Simulation summary

Task: estimate the DFT (PBE) result for Ti5RuAlC3 (R3m) ([0001] axis strained uniaxially by +1%).
Answer: volume 13 Å³/atom

Task: estimate the MACE-MPA-0 (machine-learned potential) result for Ag3Al (Fm-3m).
Answer: volume 17 Å³/atom

Q: What does r2SCAN meta-GGA give for tetragonal SrSnO3 (under 2.5 GPa pressure)?
A: The volume is 13 Å³/atom.
As measured, SrSnO3 (Pnma) at ambient pressure has a volume of 13.13 Å³/atom (diffraction).

Q: What does GFN1-xTB (tight binding) give for Ge5Si (Imm2) ((001) biaxial strain, ε = +0.75%)?
A: The energy relative to the unstrained cell is 0.894 meV/atom and the mean in-plane stress, positive in tension is 0.793 GPa.

Q: What does PET-OMat-S (machine-learned potential) give for Ti3Hf2C2N3 (R3m) ((0001) biaxial strain, ε = -1.2%)?
A: The energy relative to the unstrained cell is 5.312 meV/atom and the mean in-plane stress, positive in tension is -6.637 GPa.

Task: estimate the HSE06@PBE result for ZrGeO4 (Cmmm).
Answer: calculated smallest direct gap 3.091 eV

Task: estimate the WC result for HgMg2SeTe2 (I-4m2).
Answer: calculated band gap 1.0 eV

Q: What does WC give for beta′-AgZn ((001) biaxial strain, ε = -2.25%)?
A: The density of states within about 0.2 eV of the Fermi level is 0.241 states/eV per atom, the mean Fermi velocity is 14.72 10⁵ m/s and the mean in-plane stress, positive in tension is -0.795 GPa.

Q: What does r2SCANh give for LiAlSe2 (R3m)?
A: The calculated band gap is 1.9 eV.
Measurements on LiAlSe2 (Pna21) find a band gap of 3.6 eV (powder, optical band gap).

Q: What does DFT (PBEsol) give for ScGaAlN3 (Cc)?
A: The volume is 12 Å³/atom.

Q: What does DFT (PBE) give for PtNi3Ge2Si2 (Pm)?
A: The density of states within about 0.2 eV of the Fermi level is 0.335 states/eV per atom.

Task: estimate the DFT (PBEsol) result for Pb2ZrTiO6 (P4mm) ([100] axis strained uniaxially by -0.75%).
Answer: energy relative to the unstrained cell 0.376 meV/atom and uniaxial stress, positive in tension -1.177 GPa

Task: estimate the WC result for a sheet of BiVBr6 (uniaxial Δa/a0 = +3%, with a the shortest lattice vector).
Answer: ionization energy 5.8 eV

Task: estimate the HSEsol result for MgCd2S3 (Cmc21).
Answer: calculated smallest direct gap 2.741 eV

Task: estimate the PBE+D3(BJ) result for ScB2As3 (P-3m1).
Answer: density of states within about 0.4 eV of the Fermi level 0.527 states/eV per atom

Task: estimate the DFT (PBEsol) result for L12 FeNi3 (Pm-3m) (+1.5% uniaxial strain along [001]).
Answer: net moment 1.2 μB/atom
Experimentally, unstrained Fe0.25Ni0.75 (Pm-3m) has a saturation moment per atom of 1.22 μB (single crystal, 300 K, atomically ordered, volume magnetization).

Task: estimate the revPBE result for EuSi2 (I41/amd).
Answer: largest spin moment on one atom 6.636 μB

Task: estimate the DFT (PBEsol) result for lonsdaleite (C) (P63/mmc).
Answer: mean electron mass 0.37 m_e
When C (diamond, Fd-3m) is measured, the electron mass is 0.386 m_e (single crystal, conductivity, time-resolved cyclotron resonance).

Q: What does DFT-LDA give for ZnCdTe2 (P-4m2) (+3.6% equibiaxial strain in (001), other strain components zero)?
A: The lowest optical phonon at the zone centre (negative if imaginary) is 50.62 cm⁻¹.

Q: What does DFT (PBE) give for SbTaBi2I2 (P-6m2) (remark: doubtful: it includes the strain energy of another functional's geometry)?
A: The energy of formation is 0.3 eV/atom.

Q: What does DFT (PBE) give for rutile TiO2?
A: The energy of formation is -3.0 eV/atom.
As measured, it has a formation enthalpy of -218 kcal/mol (rutile).

Task: estimate the DFT (PBEsol) result for MoCo3GeSi3 (R3).
Answer: volume 12 Å³/atom

Q: What does DFT (PBE) give for HgZn3S3Se (P3m1)?
A: The energy of formation is -0.6 eV/atom.

Q: What does rev-vdW-DF2 give for a sheet of TaSe2?
A: The density of states within about 0.2 eV of the Fermi level is 0.813 states/eV per atom and the mean in-plane Young's modulus of the sheet is 90.40 N/m.